Calculations on Zn₄MgO₅ [I4/m] with G0W0 with spin-orbit coupling yield a computed band gap of 3.55 eV. When Mg0.2Zn0.8O (wurtzite, P63mc) is measured, the band gap is 3.58 eV (film, 300 K, UV-Vis transmittance and reflectance).

With a search for surface states (r2SCAN), we obtain for SrN₆ [Fddd] a computed semilocal surface band gap of 3.95 eV.

Calculations on GaHf₂₄Ge₁₅ [Imm2] with DFT-r2SCAN yield a formation energy of -0.74 eV per atom.

With r2SCAN+rVV10, we obtain for PdTiZr [Amm2] a shear modulus of 48 GPa and a Young's modulus of 128 GPa.